Computed values

According to r2SCAN+rVV10, BiGaTiS5 (Pna21) has a net spin moment of 0.00 Bohr magnetons per atom. At the DFT-r2SCAN level, Mn3TaZr3 (P6mm) shows a shear modulus of elasticity of 59 GPa and an E of 149 GPa. At the DFT-r2SCAN level, Ga3CuO6 (Pna2_1) shows a net spin moment of 0.00 Bohr magnetons per atom. According to DFT-r2SCAN, Fe4GeSi3 (R3) has a maximum local magnetic moment of 1.67 Bohr magnetons, a magnetization of 0.00 T, a spin polarization ratio at the Fermi energy (absolute value) of 0.00 % and an energy advantage of parallel spin alignment over the best alternative arrangement of -10 meV per magnetic atom. At the DFT-r2SCAN level, AgCo2Zr (P4/nmm) (remark: the magnetic order is undecided) shows a maximum local magnetic moment of 1.96 Bohr magnetons, a magnetization of 0.00 T, a spin polarization ratio at the Fermi energy (absolute value) of 0.00 % and an energy advantage of parallel spin alignment over the best alternative arrangement of -2 meV per magnetic atom. According to r2SCANh, Al5Ag2Li3S10 (I-4) has a computed E_g^SOC of 4.01 eV, a ρ_calc of 2.82 g/cm3 and an energy above the convex hull of competing phases of 1 meV per atom. At the DFT-r2SCAN level, Ge2N (P2_1/c) shows a ρ_calc of 4.45 g/cm3, an energy above the convex hull of competing phases of 238 meV per atom and an E_coh of 4.04 eV atom⁻¹. As measured, GaAgO2 (R-3m) has an optical gap of 2.38 eV (optical onset). At the DFT-HSE06 level, delafossite GaAgO2 (R-3m) shows a computed bandgap of 2.05 eV. According to r2SCAN+rVV10, FeP3N6 (P6_3mc) has a V/N of 14.6 Å³/atom. According to DFT-r2SCAN, PtZr3B3 (Amm2) has a net spin moment of 0.00 Bohr magnetons per atom. At the DFT-r2SCAN level, SrWBS5 (P1) shows a V/N of 22.1 Å³/atom. According to r2SCAN+rVV10, Cu2PtP2 (P-1) has a net spin moment of 0.00 Bohr magnetons per atom.